Simulation summary

When the (010) surface of SnGeSi4 (Imm2) (8.0 Å film, hydrogen-capped) is calculated with GGA-PBE, the computed E<sub>g</sub> (direct) is 0.866 eV.

We ran GGA-PBEsol on FeB-type titanium monosilicide (100) (Pnma) (film thickness 6.5 Å) (remark: doubtful) and found that its electronic DOS in a window of about ±0.2 eV centered on the Fermi energy is 0.553 states/eV per atom.

When ScInO<sub>3</sub> (Pna2<sub>1</sub>) is calculated with GGA-PBEsol (remark: doubtful: it includes the strain energy of another functional's geometry), the E<sub>f</sub> is -2.58 eV/atom.

We ran PET-OMAD-S (machine-learned potential) on a tin-on-molybdenum substitution in NbMoN<sub>2</sub> (P-6m2) (1/9 substitution) and found that its substitution energy is 2.69 eV.

We ran PET-OMat-S (machine-learned potential) on a neutral Y-on-Al antisite in YAlSi (Cmcm) (36-atom cell, from the pure elements) and found that its formation enthalpy is 0.69 eV.

When B20 RuGe (P2<sub>1</sub>3) is calculated with GGA-PBE, the V/N is 14.8 Å3/atom.

When rutile tin(IV) oxide (001) (P4<sub>2</sub>/mnm) (film thickness 8.0 Å) is calculated with r²SCAN, the electron affinity (EA) is 5.65 eV. Measurements on SnO2 (P42/mnm) find an electron affinity of 4.3 eV.

When wurtzite indium monoantimonide (11-20) (P6<sub>3</sub>mc) (film thickness 6.9 Å) is calculated with WC, the electron affinity (EA) is 4.10 eV. In the lab, InSb (zincblende, F-43m) shows an electron affinity of 4.59 eV (298 K).

When a 2D sheet of rhombohedral chromic bromide (number of layers: 2) is calculated with SCAN, the ionisation energy is 7.04 eV.

When Li<sub>3</sub>Cd (110) (Fm-3m) (film thickness 13.9 Å) is calculated with GGA-PBEsol, the electronic DOS in a window of about ±0.2 eV centered on the Fermi energy is 0.487 states/eV per atom.

When a germanium-on-aluminum substitution in ScAlN<sub>2</sub> (R-3m) (1/7 substitution) is calculated with GGA-PBE, the lattice parameter a is 3.053 Å, the cell parameter along the c axis is 14.91 Å, the ⟨d⟩ from the doped site to its 6 NNs is 2.083 Å and the change in average atomic volume is 0.308 %.

We ran GGA-PBE on Y<sub>3</sub>Lu<sub>2</sub>AlO<sub>9</sub> (P31m) and found that its hole conductivity effective mass (directional harmonic mean) is 1.106 mₑ.

When Mo<sub>2</sub>Ga<sub>5</sub> (100) (P4/mbm) (film thickness 9.1 Å) is calculated with GGA-PBE, the work function φ is 4.41 eV.

When Ge<sub>2</sub>Sb<sub>2</sub>Se<sub>5</sub> (P-3m1) is calculated with LDA (remark: doubtful: it includes the strain energy of another functional's geometry), the E<sub>f</sub> is -0.23 eV/atom.

We ran GGA-PBEsol on the neutral zinc vacancy (site 3 of 3) in CdZnO<sub>2</sub> (P3m1) (36-atom simulation cell) and found that its avg. 1NN radial relaxation around the defect (+ outward, − inward) is 0.331 Å and its maximum host-atom displacement is 0.372 Å.

We ran WC on HfTa<sub>2</sub>Si<sub>6</sub> (001) (C222) (film thickness 6.6 Å) and found that its electronic DOS in a window of about ±0.2 eV centered on the Fermi energy is 0.926 states/eV per atom.

We ran GGA-PBE on a neutral boron interstitial defect in cubic dimagnesium germanide (24-atom simulation cell) (remark: doubtful) and found that its total magnetic moment per cell is 0.051 μB and its highest spin magnetic moment among all atomic sites is 0.004 μB.

We ran r²SCAN on HgZnS<sub>2</sub> (11-20) (R3m) (film thickness 4.0 Å) and found that its surface energy γ is 0.26 J m-2.

We ran AM05 on a silver-on-rhenium substitution in TiReSi (P31m) (1/9 substitution) (remark: doubtful: it includes the strain energy of another functional's geometry) and found that its substitution energy is 1.79 eV.

When hcp hafnium metal (0001) (P6<sub>3</sub>/mmc) (film thickness 12.6 Å) is calculated with WC, the computed bandgap energy is 0.00 eV. In the lab, bulk Hf (P63/mmc) shows a band gap of 0 eV (a metal, no gap).

When a neutral nitrogen interstitial defect in tetragonal iron disilicide (24-atom simulation cell) is calculated with r²SCAN, the electronic DOS in a window of about ±0.4 eV centered on the Fermi energy is 0.312 states/eV per atom.

When Heusler TiCo<sub>2</sub>Sn (110) (Fm-3m) (film thickness 4.3 Å) is calculated with SevenNet-l3i5 (machine-learned potential), the surface energy γ is 1.22 J m-2.

We ran GGA-PBEsol on InAlAsSb (R3m) and found that its V/N is 28.4 Å3/atom.

We ran PBE+D3(BJ) on N substituting for Se (next to 3 In) in InGaSeTe (P3m1) (1 in 8) and found that its substitution energy is 2.59 eV.

When a neutral Pb-on-Ti antisite in tetragonal PbTiO3 (P4mm) (30-atom cell, from the pure elements) is calculated with GGA-PBEsol (remark: doubtful), the formation enthalpy is 7.76 eV.

We ran r²SCAN on a sodium-on-potassium substitution in nitrate of potash (R3m) (1/7 substitution) and found that its substitution energy is 0.52 eV.

When a (11-20)-oriented film of InGaAlAs<sub>3</sub> (about 8 Å thick, orientation given in the ordered crystal's axes, with nitrogen in place of the outermost arsenic) is calculated with HSE06@PBE, the electron affinity (EA) is 3.90 eV.

We ran GGA-PBEsol on Al<sub>3</sub>GaAs<sub>2</sub>Sb<sub>2</sub> (Pmm2) and found that its polycrystalline longitudinal sound velocity is 4.937 km s⁻¹, its v<sub>t</sub> (polycrystal) is 2.785 km s⁻¹ and its Debye characteristic temperature from elastic data is 311.7 K.

When a 2D sheet of GeBi<sub>2</sub>Te<sub>4</sub> (R-3m) (1-layer slab) is calculated with HSE, the ionisation energy is 5.49 eV.

When the (110) surface of MnCoPdNi (Pmm2) (8.5 Å film) is calculated with GGA-PBEsol, the work function φ is 4.85 eV.

When rock-salt strontium monotelluride (Fm-3m) is calculated with PET-OMAD-S (machine-learned potential), the V/N is 36.1 Å3/atom.

We ran revPBE on MgSn<sub>2</sub>SSe<sub>2</sub> (P-3m1) and found that its computed energy gap between occupied and unoccupied states is 0.034 eV.